Rb2PbBr2I2 (I4/mmm) was studied in AM05 (remark: doubtful: it includes the strain energy of another functional's geometry), where its formation energy equals -1.3 eV per atom. indium bismuthide (P4/nmm, tetragonal) (-1% uniaxial deformation along [110]) was studied in r²SCAN, where its energy relative to the unstrained cell equals 0.318 meV/atom and its uniaxial stress, positive in tension equals -0.339 GPa. TaNb₃As₄Se₄ (C2, monoclinic) was studied in MACE-MPA-0 (machine-learned potential), where its volume equals 19 Å³ per atom. Within PBEsol, PdGeS (Pca2₁, orthorhombic) (remark: without LO-TO splitting) is found to have a highest zone-center phonon frequency of 347 cm⁻¹. Within PBEsol, alpha-cristobalite silica is found to have a volume of 15 Å³ per atom. Experiment gives it a volume of 14.27 Å³/atom (296 K, diffraction). Within r²SCAN+D3(BJ), ordered Hf₀.₅Zr₀.₅Se₅ (Amm2, orthorhombic) (-1.2% equibiaxial strain in (001)) is found to have a lattice constant a of 12.19 Å, a lattice constant b of 3.648 Å, a lattice constant c of 13.81 Å, a density of 5.730 g/cm³, a mean distance to the nearest neighbour of 2.535 Å and a shortest distance from Hf to its first shell of neighbours of 2.704 Å. calcium hexaboride (Pm3̄m, cubic) was studied in LDA, where its volume equals 10 Å³ per atom. Measurements on it find a volume of 10.21 Å³/atom (diffraction). Within PBEsol, CrFe3Te4 (P-43m) (-3% biaxial strain in the (001) plane, other dimensions held) is found to have a mean distance to the nearest neighbour of 2.467 Å, a shortest distance from Te to its first shell of neighbours of 2.448 Å and a longest distance from Te to its first shell of neighbours of 2.568 Å. B₆NP₄As (P3m1, trigonal) was studied in GFN1-xTB (tight binding), where its shear modulus (Hill average) equals 121.5 GPa, its Young's modulus (Hill average) equals 297.2 GPa, its elastic constant C11 equals 337.6 GPa, its elastic constant C12 equals 119.1 GPa, its elastic constant C13 equals 59.27 GPa and its elastic constant C33 equals 458.2 GPa. intermetallic Ba₂LiAg₃Sn₄ (P4̄m2, tetragonal) was studied in optB88-vdW, where its density of states within about 0.2 eV of the Fermi level equals 0.543 states/eV per atom. Within HSE06, SrAu2Ga2 (P4/nmm) (at 3 GPa) is found to have a volume of 21 Å³ per atom. orthorhombic chromium monoboride (under +1.5% shear between [001] and [100]) was studied in r²SCAN, where its density of states within about 0.2 eV of the Fermi level equals 0.604 states/eV per atom, its mean Fermi velocity equals 3.609 10⁵ m/s, its energy relative to the unstrained cell equals 1.721 meV/atom and its shear stress equals 4.478 GPa. chalcopyrite MgSiP2 (I-42d) (-1.5% uniaxial strain along [110]) was studied in QSGW, where its calculated smallest direct gap equals 2.317 eV. In experiments on unstrained MgSiP2 (chalcopyrite, I-42d), the band gap is 2.34 eV (UV-vis-NIR transmittance). Within vdW-DF2, Hf₂TaNbS₈ (hafnium tantalum niobium sulfide) (P3m1, trigonal) is found to have a density of states within about 0.4 eV of the Fermi level of 0.401 states/eV per atom. Within PET-OMAD-S (machine-learned potential), AuSnSb (gold tin antimonide) (F4̄3m, cubic) (remark: without LO-TO splitting) is found to have a highest zone-center phonon frequency of 106 cm⁻¹. C₂F₃N (Cmc2₁, orthorhombic) (under 3 GPa) was studied in LDA, where its mean electron effective mass equals 2.00 electron masses. Ni₁₂AlSi₃ (nickel aluminum silicide) (P4/mmm, tetragonal) was studied in TM, where its density of states within about 0.4 eV of the Fermi level equals 0.756 states/eV per atom. Within vdW-DF2, ZnIr₂Ge (zinc iridium germanide) (Fm3̄m, cubic) is found to have a lowest optical phonon at the zone centre (negative if imaginary) of 112.6 cm⁻¹. ω-titanium (+1% [0001] uniaxial strain, lateral dimensions fixed) was studied in WC (remark: doubtful: the average over energy may be far from the value at the Fermi level itself, and can even change the other way), where its density of states within about 0.2 eV of the Fermi level equals 1.024 states/eV per atom. intermetallic RbCd₄Bi₃ (P4/mmm, tetragonal) was studied in r²SCAN, where its density equals 7.227 g/cm³, its mean distance to the nearest neighbour equals 3.113 Å, its lattice constant a equals 4.826 Å, its lattice constant c equals 11.46 Å and its mean distance from the Cd site to its 9 nearest neighbours equals 3.295 Å. C₁₄H₄Te₁₂ (P1̄, triclinic) was studied in HSE06+D3, where its volume equals 22 Å³ per atom. chalcopyrite zinc tin antimonide (+1.6% uniaxial deformation along [110]) was studied in r²SCAN, where its mean transverse strain equals -0.393 %. intermetallic Ti₅CoZn₄ (P4/mmm, tetragonal) was studied in r²SCAN, where its bulk modulus equals 136 GPa. Nb₃Si₅C₈ (P3m1, trigonal) was studied in HSE06, where its calculated band gap equals 0.0 eV. Within HSE06+D3(BJ), SnPt₃S₈ (tin platinum sulfide) (P3̄m1, trigonal) (same cell size and shape as SnPt₃Se₈) is found to have a calculated smallest direct gap of 1.533 eV. C₁₈H₁₀Cl₂O₂Te₂ (P1̄, triclinic) was studied in r²SCAN+D3(BJ)-ATM, where its calculated smallest direct gap equals 1.060 eV. Chevrel-phase Mo₃Te₄ (-2% uniaxial deformation along [0001]) was studied in PBEsol, where its energy relative to the unstrained cell equals 0.938 meV/atom and its uniaxial stress, positive in tension equals -0.598 GPa. LiSnAs (R-3m) was studied in r²SCAN+rVV10, where its formation energy equals -0.4 eV per atom. NbV₂Ge₆ (niobium vanadium germanide) (C222, orthorhombic) was studied in r²SCAN, where its lattice constant a equals 4.872 Å, its lattice constant b equals 8.380 Å, its lattice constant c equals 6.631 Å, its density equals 7.736 g/cm³ and its mean distance to the nearest neighbour equals 2.593 Å. Within r²SCAN+SOC, PrTiGe (praseodymium titanium germanide) (P4/nmm, tetragonal) (remark: doubtful) is found to have a density of states within about 0.2 eV of the Fermi level of 1.162 states/eV per atom. Mg₂AuInS₄ (magnesium gold indium sulfide) (I4̄2m, tetragonal) (+1% equibiaxial strain in (001)) was studied in PET-MAD-S 1.6 (machine-learned potential), where its energy relative to the unstrained cell equals 0.676 meV/atom and its mean in-plane stress, positive in tension equals 0.462 GPa. Within r²SCAN, MgHf₃N₄ (magnesium hafnium nitride) (I4/mmm, tetragonal) (+2.25% [001] uniaxial strain, lateral dimensions fixed) is found to have a density of states within about 0.2 eV of the Fermi level of 0.191 states/eV per atom and a uniaxial stress, positive in tension of 10.27 GPa.